Calculated properties

r2SCAN meta-GGA predicts that Hf₂La₂O₅Se₂ (space group I4/mmm) (biaxially strained by -1.5% in the (001) plane) has a volume of 18.2 Å³ per atom.
In the lab, ZnPo (F-43m) shows a volume of 31.39 Å³/atom (diffraction). PET-MAD-S 1.6 (machine-learned potential) gives rock-salt ZnPo a volume of 25.6 Å³ per atom.
r2SCAN meta-GGA gives SiSn (space group Cm) a volume of 29.4 Å³ per atom.
PET-MAD-S 1.6 (machine-learned potential) predicts that CaAu₄Sb₂ (calcium gold antimonide) (space group R3̄m) has a volume of 22.7 Å³ per atom.
Experimentally, BaSnO3 (Pm-3m) has a volume of 13.87 Å³/atom (diffraction). PET-OMat-S (machine-learned potential) gives BaSnO3 (space group R-3) a volume of 16.8 Å³ per atom.
MS-PBEl predicts that CaPtPd₂ intermetallic (space group P4/mmm) has a volume of 17.0 Å³ per atom.
As measured, C18H4F4N4S4 (P-1) has a volume of 12.15 Å³/atom (93 K, diffraction). CHGNet 0.3.0+D3(BJ) (machine-learned potential) predicts that C₁₈H₄F₄N₄S₄ (space group P1̄) (remark: doubtful: it relaxed to a cell whose proportions differ from the given one's by over 8%) has a volume of 11.8 Å³ per atom.
In experiments on SeO3 (P-421c), the volume is 15.32 Å³/atom (diffraction). r²SCAN+D3(BJ) predicts that SeO₃ (space group P4̄2₁c) has a volume of 14.6 Å³ per atom.
DFT (PBEsol) gives CuGdSTe (space group R3̄m) (+0.5% [0001] uniaxial strain) a volume of 23.1 Å³ per atom.
DFT (PBEsol) gives TaNb2VO10 (space group Cm) (at 4 GPa) a volume of 12.6 Å³ per atom.
HSE06 hybrid DFT predicts that CaPdSi (calcium palladium silicide) (space group P2₁/c) has a volume of 19.6 Å³ per atom.
In the lab, SiSe2 (Ibam) shows a volume of 28.28 Å³/atom (diffraction). r2SCAN meta-GGA predicts that SiSe2 (space group Fd-3m) has a volume of 48.6 Å³ per atom.
DFT (PBEsol) gives AgCu₄AuSn₂ intermetallic (space group Pmm2) a volume of 15.4 Å³ per atom.
r²SCAN+rVV10 gives Ti₃TaSe₈ (titanium tantalum selenide) (space group P3̄m1) a volume of 22.1 Å³ per atom.
PET-OMat-S (machine-learned potential) predicts that Au₃TaSe₄ (gold tantalum selenide) (space group P4̄3m) has a volume of 29.9 Å³ per atom.
DFT (PBEsol) predicts that Co₂NiCu intermetallic (space group P2₁/m) has a volume of 10.6 Å³ per atom.
HSE06 hybrid DFT gives TiNiCu₂ intermetallic (space group P2₁/m) (biaxially strained by -0.5% in the (001) plane) a volume of 12.5 Å³ per atom.
PET-MAD-S 1.6 (machine-learned potential) predicts that Zr₂AuGa₃ intermetallic (space group R3̄m) has a volume of 17.3 Å³ per atom.
When NaC (I41/acd) is measured, the volume is 18.01 Å³/atom (diffraction). r2SCAN meta-GGA gives NaC (sodium carbide) (space group Fm3̄m) a volume of 15.9 Å³ per atom.
BEEF-vdW predicts that Sc2H2FBr3 (space group P3m1) has a volume of 18.4 Å³ per atom.
PET-OMat-S (machine-learned potential) gives K₄Te₃Se (space group Pm) a volume of 36.0 Å³ per atom.
EAM (force field) predicts that FeCo₂Ni₅ intermetallic (space group Cmmm) has a volume of 11.0 Å³ per atom.
r2SCAN meta-GGA gives Sn6Te5Se (space group C2/m) a volume of 31.4 Å³ per atom.
DFT (PBEsol) gives CoPtNi2Si4 (space group Pm) a volume of 12.5 Å³ per atom.
r2SCAN meta-GGA gives Sc₂CoAl intermetallic (space group P4/mmm) a volume of 17.7 Å³ per atom.
r2SCAN meta-GGA gives Ir₆SnGe (iridium tin germanide) (space group P4₂/mcm) a volume of 15.1 Å³ per atom.
DFT-LDA predicts that MgCu2F6 (space group P-31m) has a volume of 10.5 Å³ per atom.
Measurements on unstrained C7H9NO2S (P1) find a volume of 10.14 Å³/atom (295 K, diffraction). r²SCAN+D3(BJ) predicts that C₇H₉NO₂S (space group P1) (biaxially strained by -0.75% in the (100) plane) has a volume of 9.4 Å³ per atom.
MACE-MPA-0 (machine-learned potential) predicts that Na₂ScInCl₆ (sodium scandium indium chloride) (space group R3) has a volume of 28.5 Å³ per atom.
DFT (PBEsol) gives Zn₅Hg₃S₇Se (space group P3m1) a volume of 21.9 Å³ per atom.
r²SCAN+SOC predicts that SrCa₂YTe₄ (strontium calcium yttrium telluride) (space group P2/m) has a volume of 32.5 Å³ per atom.
MACE-MPA-0 (machine-learned potential) gives Sr2CoZnO2Te2 (space group P3m1) a volume of 23.5 Å³ per atom.